Simulation summary

At the DFT-HSE06 level, BeP₂ (beryllium diphosphide) (space group P4₁2₁2) shows a net spin moment of 0.00 μB/atom.
At the DFT-r2SCAN level, chalcopyrite copper indium telluride (carriers: electrons, per-atom: 0.05) shows a r2SCAN superconducting transition temperature at a doping of 0.05 electrons per atom of 2.4 K, a r2SCAN-based critical temperature for superconductivity in anisotropic theory under n-type doping of 0.05 electrons per atom of 2.7 K, an electron-phonon coupling strength calculated with r2SCAN for 0.05 added electrons per atom of 0.67 and a logarithmic average phonon frequency ω_log at a doping of 0.05 electrons per atom in r2SCAN of 7.2 meV.
At the DFT-r2SCAN level, SnO₂ (tin dioxide) (space group Pbcn) shows a V/N of 12.0 A^3/atom. As measured, SnO2 (P42/mnm) has a volume of 11.91 Å³/atom (diffraction).
According to r2SCAN+U, Cu1 Mg1 O4 Ti1 (space group Imma) has a largest local moment of 0.70 μ_B, a saturation magnetisation μ_0M_s of 0.00 T and an energy of the lowest non-ferromagnetic order relative to the ferromagnetic state of -1 meV per magnetic atom.
According to DFT-r2SCAN, CrRu5B12 (space group P-6m2) has a rigidity modulus of 214 GPa and an elastic modulus of 520 GPa.
According to optB86b-vdW, Pb2 S3 (space group C2/m) has a V/N of 27.3 A^3/atom.
At the DFT-r2SCAN level, B2 Co1 Er1 (space group Pnma) shows a ρ of 9.26 g/cm³ and an energy relative to the most stable decomposition products of 58 meV/atom.
At the r2SCAN+rVV10 level, Hg3 Mo8 Se16 (space group P-3m1) shows a rigidity modulus of 23 GPa and an elastic modulus of 58 GPa.
According to Boltzmann equation in PET-MAD, on a structure that the potential relaxed and DFT didn't, Al2 Ge2 Sr1 (space group Pnma) (temperature: 300) has a ratio of coherences' conductivity κC to total lattice thermal conductivity at 300 K (Boltzmann equation, machine-learned force field) of 4.26 %, a relative contribution of four-phonon processes to the scattering of heat-carrying modes at 300 K, from the Boltzmann transport equation with a machine-learned potential of 13.8 %, a Λ at κ_cum/κL = 0.5 (MLP-based phonon BTE, 300 K) of 18.9 nm, a lattice contribution to the a-axis thermal conductivity at 300 K (MLFF + BTE) of 2.71 W/m-K, a bb component of the lattice thermal conductivity tensor at 300 K (BTE with MLIP force constants) of 5.58 W/m-K and a lattice thermal conductivity along the c axis at 300 K (BTE, MLIP) of 2.29 W/m-K.
At the r2SCAN+rVV10 level, K1 Na1 Sb2 Sn2 (space group P3m1) shows a ρ of 4.48 g/cm³, an energy relative to the most stable decomposition products of 1 meV/atom and a cohesive energy Ec of 2.80 eV per atom.
According to DFT-HSE06, Ga4 Ge4 Ir4 Os1 Ru1 Zn2 (space group Pnn2) has a calculated minimum direct band gap of 0.37 eV.
According to Boltzmann equation in the hybrid HSE06, AlWO4 (space group C2/m) (temperature: 300) has a mean phonon thermal conductivity at 300 K from Boltzmann transport with the HSE06 hybrid functional of 31.85 W/m-K, a min. principal κL (300 K, BTE, HSE06) of 17.98 W/m-K, a κL,max/κL,min at 300 K (HSE06, BTE) of 2.49, an average phonon linewidth-to-frequency ratio at 300 K from the Boltzmann transport equation with HSE06 of 0.90 % and a proportion of lattice thermal conductivity due to interband phonon tunnelling at 300 K (Boltzmann transport, HSE06) of 2.00 %.
According to DFT-r2SCAN, Ge1 O1 Zr3 (space group Cmcm) has a net spin moment of 0.00 μB/atom.
According to r2SCAN+rVV10, La7Te8 (space group P4332) has a V/N of 35.6 A^3/atom.
At the Meep, on r2SCAN level, S4 Sb1 Sc6 (space group Cmcm) shows a wire-grid polarizer extinction ratio at 365 nm of 13.3 dB and a wire grid polarizer transmission (365 nm) of 65 %.
At the DFT-r2SCAN level, Hf1 N4 Sc3 (space group C2/m) shows a compression modulus of 229 GPa.
According to r2SCAN+rVV10, Al1 Ga1 Sc2 (space group Fm-3m) has a compression modulus of 83 GPa.
At the DFT-r2SCAN level, Mn1 Ni2 S3 (space group P-3m1) shows a heat of formation of -0.65 eV per atom.
According to HSE06 with spin-orbit coupling where it matters, at 300 K, Ge1 Os1 S1 (space group Pmn2₁) has an electron density-of-states effective mass (HSE06) of 0.78 m_0.
According to DFT-r2SCAN, the (210) D03 LaMg₃ surface has a work function φ of 3.28 eV.
According to r2SCAN+U, ZnCo₂O₄ (zinc cobaltite) (space group Fd-3m) has a heat of formation of -1.44 eV per atom.
According to DFT-r2SCAN, Ag1 Cd1 Ga1 Se2 Te1 (space group C222₁) has a heat of formation of -0.54 eV per atom.
At the r2SCAN+rVV10 level, Bi1 Se2 Ti1 (space group R-3m) shows a V/N of 24.3 A^3/atom.
At the DFT-r2SCAN level, Be1 Rh4 Si2 (space group Pnma) shows a ρ of 8.83 g/cm³, an energy relative to the most stable decomposition products of 63 meV/atom, a cohesive energy Ec of 5.80 eV per atom and a total density of states (TDOS) at EF of 0.31 per eV per atom.
At the DFT-r2SCAN level, Be1 Os1 Si1 (space group Fdd2) shows a V/N of 11.3 A^3/atom.
According to r2SCAN+D4, Bi6 Pt1 Te2 (space group P-3m1) has a V/N of 32.1 A^3/atom.
At the DFT-r2SCAN level, the (010) Ca1 La3 O14 Rh4 surface (space group Pmma) shows an E_surf of 1.25 J/m^2.
According to r2SCAN+U+rVV10, B1 Cu1 F5 (space group P4/n) has a net spin moment of 0.00 μB/atom.
According to Boltzmann equation in r2SCAN, Ir1 P1 S1 (space group Pmn2₁) (temperature: 300) has a Tr(κL)/3 (r2SCAN, T = 300 K) of 52.9 W/m-K, a lattice contribution to the thermal conductivity along the least conducting axis at 300 K, calculated by solving the BTE with the r²SCAN functional of 42.11 W/m-K, a max-to-min anisotropy ratio of the phonon thermal conductivity at 300 K from r²SCAN BTE calculations of 1.69, an average phonon linewidth-to-frequency ratio at 300 K from the Boltzmann transport equation with r2SCAN of 0.25 % and an off-diagonal share of the lattice thermal conductivity at 300 K from r2SCAN Boltzmann transport of 0.06 %.
At the DFT-r2SCAN level, B2 O6 Pb1 Sr1 (space group R-3) shows a net spin moment of 0.00 μB/atom.
According to DFT-r2SCAN, B1 Co1 O3 (space group C2/c) has a ρ of 5.27 g/cm³, an energy relative to the most stable decomposition products of 52 meV/atom and a cohesive energy Ec of 5.77 eV per atom.
At the DFT-r2SCAN level, WSb2O6 (space group P-1) shows a compression modulus of 54 GPa.